Computed values

We ran OFR2 on ordered Mg0.8Zn0.2S0.8Te0.2 [I-4] (remark: doubtful: it includes the strain energy of another functional's geometry) and found that its ΔH_f is -1.24 eV/atom. We ran SCAN on Ni5Zr [Cmmm] (remark: doubtful: it includes the strain energy of another functional's geometry) and found that its ΔH_f is -0.22 eV/atom. Experimentally, Ni5Zr (F-43m) has a formation enthalpy of -209.9 kJ/mol (powder, calorimetry). When GeS3TeZr [P3m1] is calculated with r²SCAN (remark: doubtful: it includes the strain energy of another functional's geometry), the ΔH_f is -0.78 eV/atom. When HInSnSr [P3m1] is calculated with r2SCAN+rVV10 (remark: doubtful: it includes the strain energy of another functional's geometry), the ΔH_f is -0.51 eV/atom. When FeNi2Pt [P4/mmm] is calculated with SevenNet-0 (machine-learned potential), the ΔH_f is -0.06 eV/atom. When GaSiZn4 [Pmmm] is calculated with r2SCAN+SOC, the ΔH_f is 0.19 eV/atom. When Cl2F2InNa [P4/mmm] is calculated with GGA-PBEsol, the ΔH_f is -1.92 eV/atom. When Ag2MnPbS4 [I-42m] is calculated with r2SCAN-L (remark: doubtful: it includes the strain energy of another functional's geometry), the ΔH_f is -0.41 eV/atom. When PSbZn [P3m1] is calculated with HSE06 (remark: doubtful: it includes the strain energy of another functional's geometry), the ΔH_f is 0.16 eV/atom. We ran GGA-PBEsol on AsN2SZr4 [P-6m2] and found that its ΔH_f is -1.67 eV/atom. When In6P2As3Sb [P3m1] is calculated with HSE06 (remark: doubtful: it includes the strain energy of another functional's geometry), the ΔH_f is -0.30 eV/atom. We ran r²SCAN on ordered HgSn0.5Ge0.5As2 [I-4] and found that its ΔH_f is -0.03 eV/atom. When ordered SiS0.5Te1.5 [Cm] is calculated with HSE06+D3(BJ), the ΔH_f is -0.19 eV/atom. We ran LDA on CMoN5Ti5 [P3m1] (remark: doubtful: it includes the strain energy of another functional's geometry) and found that its ΔH_f is -1.70 eV/atom. When AsHf4O2Te [P-6m2] is calculated with BEEF-vdW, the ΔH_f is -1.28 eV/atom. When BaO3Pd [P63mc] is calculated with r²SCAN, the ΔH_f is -1.70 eV/atom. We ran rev-vdW-DF2 on InNV2 [P63/mmc] and found that its ΔH_f is -0.70 eV/atom. We ran optB88-vdW on HfRu2Si2 [I4/mmm] and found that its ΔH_f is -0.64 eV/atom. We ran r²SCAN on Li3YAs2 [P-3m1] and found that its ΔH_f is -1.19 eV/atom. We ran PBEsol+D3(BJ) on CdZnSSe [Cm] (remark: doubtful: it includes the strain energy of another functional's geometry) and found that its ΔH_f is -0.61 eV/atom. When sodium indate [R3m] is calculated with GGA-PBEsol, the ΔH_f is -1.66 eV/atom. When CdPbSe2 [P4/mmm] is calculated with rVV10, the ΔH_f is -0.48 eV/atom. We ran OFR2 on HfRuIr6 [P4/mmm] and found that its ΔH_f is -0.38 eV/atom. When CaPtH4 [Immm] is calculated with LDA, the ΔH_f is -0.62 eV/atom. We ran MACE-MPA-0 (machine-learned potential) on Ga2SeTe2 [Cc] and found that its ΔH_f is -0.44 eV/atom. When BPt2 [P63/mmc] is calculated with GGA-PBEsol, the ΔH_f is -0.20 eV/atom. We ran PET-OMat-S (machine-learned potential) on PdSi2Ti2 [Immm] and found that its ΔH_f is -0.75 eV/atom. We ran HSE06 on Ag2ScY [P4/mmm] and found that its ΔH_f is -0.32 eV/atom. We ran r²SCAN on AgNO4Zn [I-4] and found that its ΔH_f is -0.37 eV/atom. We ran BEEF-vdW on HfTa3Si2 [Fmm2] and found that its ΔH_f is -0.60 eV/atom. When Cu5Ge [C2/m] is calculated with BEEF-vdW, the ΔH_f is 0.01 eV/atom. When AlIn4N4Sb [R3m] is calculated with GGA-PBEsol, the ΔH_f is 0.03 eV/atom.